compound, space group, method, result, observed
RbCoP, P4/nmm, r2SCAN+rVV10, formation energy per atom -0.47 eV/atom, -
CdI2-type hafnium ditelluride, -, DFT (r2SCAN), density 7.38 g/cc; decomposition energy ΔE_d (compound minus competing phases) -144 meV per atom; cohesive energy of the solid 4.63 eV/atom; Fermi-level density of states 0.08 per eV per atom, -
HfNF, P4/nmm, hybrid DFT (HSE06), average volume per atom 12.1 Å³/atom, -
Cd2PI, Pmc21, HSE06+D3, formation energy per atom -0.28 eV/atom, -
RaHfSeS2, Ima2, hybrid DFT (HSE06), calculated bandgap energy 1.49 eV, -
Cs2CuHCl6, I4/mmm, hybrid DFT (HSE06), calculated bandgap energy 1.91 eV, -
NaCuHfSe3, Cmcm, DD-r2SCANH with spin-orbit coupling, calculated bandgap energy 1.14 eV, "NaCuHfSe3 (P21/m): band gap = 1.3 eV (powder, diffuse reflectance)"
disodium tellurate, Pbam, "PBEsol, of the electrons alone, at long wavelengths", optical index n 1.816; optical birefringence 0.295, -
RbSbTe2, Fd-3m, "r2SCAN, of the electrons alone", optical birefringence 0.000; optical index n 3.437, -
K4ZrSe4, P-43m, hybrid DFT (HSE06), calculated minimum vertical gap between the valence and conduction bands 3.66 eV, -
SrRhHgH, P-6m2, DFT (r2SCAN), lowest principal value of ρ_e-ph at 300 K from the r2SCAN functional 9.47 micro-ohm cm; r2SCAN electrical resistivity anisotropy ratio (max/min) 1.16; ρ_ph(77 K) from Ziman's formula with r2SCAN 1.68 micro-ohm cm; r2SCAN phonon-limited TCR at 300 K 0.44 % per K; Drude mean free time of electrons at 300 K from the r2SCAN functional 23.8 fs; plasma energy ħω_p (r2SCAN) 4.55 eV, -
Cd4AsSe2Cl, Pmn21, DFT (r2SCAN), average volume per atom 29.1 Å³/atom, -